Simulation summary

| compound | symmetry | case | experimental value | functional | volume [Å³/atom] |
|---|---|---|---|---|---|
| RuTiSr$_2$O$_6$ | I4/m | -1.2% (001) biaxial strain | - | SevenNet-0 (machine-learned potential) | 12 |
| spinel Ti$_2$LiO$_4$ | Fd-3m | - | volume = 10.55 Å³/atom (diffraction) | GFN1-xTB (tight binding) | 8 |
| Ta2WCo9 | R3m | +0.75% uniaxial strain along [11-20] | - | DFT (PBEsol) | 11 |
| BAl$_2$P$_2$As | Imm2 | - | - | r2SCAN meta-GGA | 18 |
| ZrFe$_2$PbO$_6$ | R3 | - | - | DFT (PBE) | 12 |
| spinel Rh$_2$MgO$_4$ | - | - | volume = 11.08 Å³/atom (diffraction) | DFT (PBEsol) | 11 |
| MnFe2 | P-3m1 | - | - | r2SCAN meta-GGA | 10 |
| copper chromite (CuCr$_2$O$_4$) | Fd-3m | - | CuCr2O4 (I41/amd): volume = 10.10 Å³/atom (293 K, diffraction) | DFT (PBEsol) | 10 |
| WMoN2 | P3m1 | -4.5% biaxial strain in the (0001) plane | - | DFT (PBE) | 10 |
| Al$_4$N$_3$P | P-6m2 | - | - | r2SCAN+D3(BJ) | 18 |
| CuZnO2 | P3m1 | - | - | DFT-LDA | 11 |
| Ru$_2$SnPb$_3$O$_9$ | P4/mmm | -1% (100) biaxial strain | - | PET-OMat-S (machine-learned potential) | 13 |
| NbSiC2 | P3m1 | P3m1 order with 25% unlike pairs | - | PET-MAD-S 1.6 (machine-learned potential) | 12 |
| TaMoSe4 | P-6m2 | -2.25% biaxial strain in the (0001) plane | - | PBE+D3(BJ) | 20 |
| alpha-cesium lead chloride | - | - | volume = 35.22 Å³/atom (diffraction) | r2SCAN meta-GGA | 37 |
| low quartz (silica) | - | - | volume = 12.56 Å³/atom (diffraction) | DFT (PBEsol) | 13 |